Q: What does HSE06 give for Ga substituting for In (site 1 of 2) in MgIn2HfO6 [R3] (1 in 8)?
A: The computed maximum bandgap in the neighbourhood of the Fermi energy is 4.299 eV and the computed HOMO-LUMO gap is 4.299 eV.

Q: What does HSE06 give for tetragonal Ga2S2Te [I41md, #109]?
A: The computed maximum bandgap in the neighbourhood of the Fermi energy is 3.065 eV and the computed HOMO-LUMO gap is 3.065 eV.

In experiments on AgAlSe2 (I-42d), the band gap is 2.5 eV.
Q: What does HSE12s give for chalcopyrite AgAlSe2 [I-42d]?
A: The computed maximum bandgap in the neighbourhood of the Fermi energy is 2.450 eV and the computed HOMO-LUMO gap is 2.450 eV.

Q: What does HSE06 give for trigonal YbMgSn [P31m, #157] (remark: 4f levels left out)?
A: The computed maximum bandgap in the neighbourhood of the Fermi energy is 0.202 eV and the computed HOMO-LUMO gap is 0.202 eV.